formula & space group & experiment & functional & remark & result \\
\hline
GaIrMnTa & F$\bar{4}$3m & - & r²SCAN & - & ∂E$_{g}$/∂p -7.0 meV/GPa; calculated bandgap volume deformation potential α$_{V}$ 1.78 eV; calculated volume deformation potential of the minimum direct band gap -0.61 eV; hydrostatic bulk modulus 255 GPa \\
scheelite-type yttrium vanadate & - & bulk modulus 138 GPa (powder, high-pressure XRD); YVO4 (I41/amd): pressure slope of the gap 18.7 meV/GPa (by optical absorption, on a single crystal) & r²SCAN & - & ∂E$_{g}$/∂p 4.3 meV/GPa; calculated bandgap volume deformation potential α$_{V}$ -0.67 eV; calculated volume deformation potential of the minimum direct band gap -0.67 eV; hydrostatic bulk modulus 155 GPa \\
MoSeTe$_{5}$V$_{2}$ & Cm & - & r2SCAN+rVV10 & - & ∂E$_{g}$/∂p -108 meV/GPa; calculated bandgap volume deformation potential α$_{V}$ 2.82 eV; logarithmic volume derivative of the magnetic moment 1.63; hydrostatic bulk modulus 26.2 GPa \\
Co7Sb2O12 & C2 & - & r2SCAN+U & - & ∂E$_{g}$/∂p 7.3 meV/GPa; calculated bandgap volume deformation potential α$_{V}$ -1.15 eV; calculated volume deformation potential of the minimum direct band gap -0.74 eV; logarithmic volume derivative of the magnetic moment 0.11; hydrostatic bulk modulus 158 GPa \\
ordered BeSiAs$_{0.5}$P$_{1.5}$ & C2 & - & r²SCAN & - & ∂E$_{g}$/∂p -26.1 meV/GPa; calculated bandgap volume deformation potential α$_{V}$ 2.49 eV; calculated volume deformation potential of the minimum direct band gap 2.44 eV; hydrostatic bulk modulus 95.6 GPa \\
GdInO3 & Pnma & - & r²SCAN & - & ∂E$_{g}$/∂p 41.2 meV/GPa; calculated bandgap volume deformation potential α$_{V}$ -6.63 eV; calculated volume deformation potential of the minimum direct band gap -6.63 eV; logarithmic volume derivative of the magnetic moment 0.02; hydrostatic bulk modulus 161 GPa \\
CaO$_{8}$P$_{2}$V & C2/m & - & r2SCAN+U & - & ∂E$_{g}$/∂p -0.9 meV/GPa; calculated bandgap volume deformation potential α$_{V}$ 0.07 eV; calculated volume deformation potential of the minimum direct band gap -0.26 eV; logarithmic volume derivative of the magnetic moment 0.26; hydrostatic bulk modulus 73.4 GPa \\
AuCsKSb & P2$_{1}$/m & - & r2SCAN+rVV10 & - & ∂E$_{g}$/∂p 67.1 meV/GPa; calculated bandgap volume deformation potential α$_{V}$ -1.27 eV; calculated volume deformation potential of the minimum direct band gap -0.55 eV; hydrostatic bulk modulus 18.9 GPa \\
CaO$_{8}$TeV$_{2}$ & C2/m & - & r²SCAN & - & ∂E$_{g}$/∂p -37.2 meV/GPa; calculated bandgap volume deformation potential α$_{V}$ 1.93 eV; calculated volume deformation potential of the minimum direct band gap 1.05 eV; hydrostatic bulk modulus 51.8 GPa \\
MoCoTeO6 & #18 & - & r2SCAN+U+rVV10 & - & ∂E$_{g}$/∂p -43.9 meV/GPa; calculated bandgap volume deformation potential α$_{V}$ 2.82 eV; calculated volume deformation potential of the minimum direct band gap 3.00 eV; logarithmic volume derivative of the magnetic moment 0.03; hydrostatic bulk modulus 64.3 GPa \\
C$_{10}$H$_{13}$NOS & P$\bar{1}$ & - & r2SCAN+rVV10 & - & ∂E$_{g}$/∂p -130 meV/GPa; calculated bandgap volume deformation potential α$_{V}$ 1.37 eV; calculated volume deformation potential of the minimum direct band gap 1.42 eV; hydrostatic bulk modulus 10.6 GPa \\
ZnO (zinc monoxide) & - & pressure slope of the gap 24.7 meV/GPa, bulk modulus 142.6 GPa (wurtzite) & r²SCAN & - & ∂E$_{g}$/∂p 10.0 meV/GPa; calculated bandgap volume deformation potential α$_{V}$ -1.50 eV; calculated volume deformation potential of the minimum direct band gap -1.50 eV; hydrostatic bulk modulus 150 GPa \\
Sr2PbO4 & Pbam & - & r²SCAN & - & ∂E$_{g}$/∂p 29.2 meV/GPa; calculated bandgap volume deformation potential α$_{V}$ -3.03 eV; calculated volume deformation potential of the minimum direct band gap -4.27 eV; hydrostatic bulk modulus 104 GPa \\
Cu$_{2}$KS$_{4}$V & Ama2 & - & r²SCAN & - & ∂E$_{g}$/∂p -9.8 meV/GPa; calculated bandgap volume deformation potential α$_{V}$ 0.24 eV; calculated volume deformation potential of the minimum direct band gap 0.06 eV; hydrostatic bulk modulus 24.7 GPa \\
Cs$_{2}$O$_{12}$TeW$_{3}$ & P6$_{3}$ & - & r²SCAN & - & ∂E$_{g}$/∂p -27.8 meV/GPa; calculated bandgap volume deformation potential α$_{V}$ 1.28 eV; calculated volume deformation potential of the minimum direct band gap 1.11 eV; hydrostatic bulk modulus 45.9 GPa \\
Ga$_{2}$HfO$_{8}$Sr$_{3}$ & P$\bar{3}$m1 & - & r²SCAN & - & ∂E$_{g}$/∂p 51.3 meV/GPa; calculated bandgap volume deformation potential α$_{V}$ -5.70 eV; calculated volume deformation potential of the minimum direct band gap -5.15 eV; hydrostatic bulk modulus 111 GPa \\
Ba2Mg2P3 & C2/m & - & r2SCAN+rVV10 & - & ∂E$_{g}$/∂p -8.7 meV/GPa; calculated bandgap volume deformation potential α$_{V}$ 0.45 eV; calculated volume deformation potential of the minimum direct band gap 0.39 eV; hydrostatic bulk modulus 51.0 GPa \\
CoSbTh & F$\bar{4}$3m & - & r²SCAN & - & ∂E$_{g}$/∂p 1.1 meV/GPa; calculated bandgap volume deformation potential α$_{V}$ -0.12 eV; calculated volume deformation potential of the minimum direct band gap 0.71 eV; hydrostatic bulk modulus 117 GPa \\
AgF$_{4}$Y & P4/mmm & - & r²SCAN & - & ∂E$_{g}$/∂p -1.0 meV/GPa; calculated bandgap volume deformation potential α$_{V}$ 0.09 eV; calculated volume deformation potential of the minimum direct band gap 0.21 eV; hydrostatic bulk modulus 87.0 GPa \\
ClH$_{2}$O$_{2}$Yb & Pnma & - & r2SCAN+rVV10 & - & ∂E$_{g}$/∂p 36.2 meV/GPa; calculated bandgap volume deformation potential α$_{V}$ -2.19 eV; calculated volume deformation potential of the minimum direct band gap -2.28 eV; logarithmic volume derivative of the magnetic moment -0.02; hydrostatic bulk modulus 60.4 GPa \\
Ag$_{6}$F$_{8}$Ni & R$\bar{3}$ & - & r2SCAN+U & - & ∂E$_{g}$/∂p -15.2 meV/GPa; calculated bandgap volume deformation potential α$_{V}$ 1.20 eV; calculated volume deformation potential of the minimum direct band gap 1.18 eV; logarithmic volume derivative of the magnetic moment -0.01; hydrostatic bulk modulus 78.4 GPa \\
KBrO$_{4}$ (potassium perbromate) & Pnma & - & r²SCAN & - & ∂E$_{g}$/∂p -3.7 meV/GPa; calculated bandgap volume deformation potential α$_{V}$ 0.08 eV; calculated volume deformation potential of the minimum direct band gap 0.11 eV; hydrostatic bulk modulus 20.3 GPa \\
MgPd2F8 & C2/m & - & r²SCAN & - & ∂E$_{g}$/∂p -1.3 meV/GPa; calculated bandgap volume deformation potential α$_{V}$ 0.07 eV; calculated volume deformation potential of the minimum direct band gap -0.70 eV; logarithmic volume derivative of the magnetic moment 0.31; hydrostatic bulk modulus 56.9 GPa \\
KMnO4 & Pnma & - & r²SCAN & - & ∂E$_{g}$/∂p -42.4 meV/GPa; calculated bandgap volume deformation potential α$_{V}$ 0.88 eV; calculated volume deformation potential of the minimum direct band gap 0.94 eV; hydrostatic bulk modulus 20.7 GPa \\
K2SrP4O12 & I-4 & - & r²SCAN & - & ∂E$_{g}$/∂p 113 meV/GPa; calculated bandgap volume deformation potential α$_{V}$ -3.22 eV; calculated volume deformation potential of the minimum direct band gap -2.85 eV; hydrostatic bulk modulus 28.5 GPa \\
ordered Rb$_{0.5}$Li$_{0.5}$Cl & Cmcm & - & r2SCAN+rVV10 & - & ∂E$_{g}$/∂p 82.5 meV/GPa; calculated bandgap volume deformation potential α$_{V}$ -1.83 eV; calculated volume deformation potential of the minimum direct band gap -1.83 eV; hydrostatic bulk modulus 22.2 GPa \\
AuLaO$_{2}$ & Immm & - & r²SCAN & - & ∂E$_{g}$/∂p -57.3 meV/GPa; calculated bandgap volume deformation potential α$_{V}$ 4.46 eV; calculated volume deformation potential of the minimum direct band gap 4.25 eV; hydrostatic bulk modulus 77.8 GPa \\
PdS$_{2}$SeSi & C2/m & - & r2SCAN+rVV10 & - & ∂E$_{g}$/∂p -63.4 meV/GPa; calculated bandgap volume deformation potential α$_{V}$ 1.45 eV; calculated volume deformation potential of the minimum direct band gap 0.98 eV; hydrostatic bulk modulus 22.8 GPa \\
argyrodite Cu$_{7}$PSe$_{6}$ & P2$_{1}$3 & - & r²SCAN & - & ∂E$_{g}$/∂p -7.0 meV/GPa; calculated bandgap volume deformation potential α$_{V}$ 0.42 eV; calculated volume deformation potential of the minimum direct band gap 0.42 eV; hydrostatic bulk modulus 59.7 GPa \\
Ho(C2O4)F·4H2O & C2/c & - & r2SCAN+rVV10 & 4f levels left out & ∂E$_{g}$/∂p -16.9 meV/GPa; calculated bandgap volume deformation potential α$_{V}$ 0.59 eV; calculated volume deformation potential of the minimum direct band gap 0.64 eV; hydrostatic bulk modulus 34.8 GPa \\
Cu2ZrSeS2 & C2/m & - & r²SCAN & - & ∂E$_{g}$/∂p -52.2 meV/GPa; calculated bandgap volume deformation potential α$_{V}$ 2.34 eV; calculated volume deformation potential of the minimum direct band gap 1.05 eV; hydrostatic bulk modulus 44.8 GPa \\
F$_{8}$MgSrZn$_{2}$ & Cmmm & - & r²SCAN & - & ∂E$_{g}$/∂p 23.2 meV/GPa; calculated bandgap volume deformation potential α$_{V}$ -2.17 eV; calculated volume deformation potential of the minimum direct band gap -3.71 eV; hydrostatic bulk modulus 93.3 GPa \\